[r²SCAN] tetragonal B2CCo2Pr in I4/mmm: energy of formation = -0.30 eV per atom
[r²SCAN] trigonal KNaPdF6 (potassium sodium palladium fluoride) in P312: energy of formation = -2.28 eV per atom
[r²SCAN] CuSe2 in P63/mmc: energy of formation = -0.11 eV per atom [experimental value: CuSe2 (Pnnm): formation enthalpy -43.1 kJ/mol (at 298 K, by calorimetry)]
[r²SCAN] orthorhombic Sc-Ir-Al compound Sc4IrAl3 in Pmmm: energy of formation = -0.65 eV per atom
[r2SCAN+rVV10] monoclinic BiSn2Cl7 (bismuth tin chloride) in C2/c: energy of formation = -1.17 eV per atom
[r²SCAN] orthorhombic GeLa4N2 in Cmcm: energy of formation = -1.15 eV per atom
[r²SCAN] monoclinic Mg-Pt-Sn compound MgPt2Sn2 in C2/m: energy of formation = -0.45 eV per atom
[r²SCAN] tetragonal Ta-W compound TaW4 in I4/m: energy of formation = -0.08 eV per atom
[r²SCAN] orthorhombic Ca-Ir-Zn compound CaIr2Zn3 in Cmcm: energy of formation = -0.39 eV per atom
[r2SCAN+U] Ba3Cu2PuO9 in C2/m: energy of formation = -2.31 eV per atom
[r²SCAN] YNi2Sn in Fm-3m: energy of formation = -0.43 eV per atom
[r²SCAN] monoclinic CuAuSb4 (copper gold antimonide) in P21/c: energy of formation = 0.02 eV per atom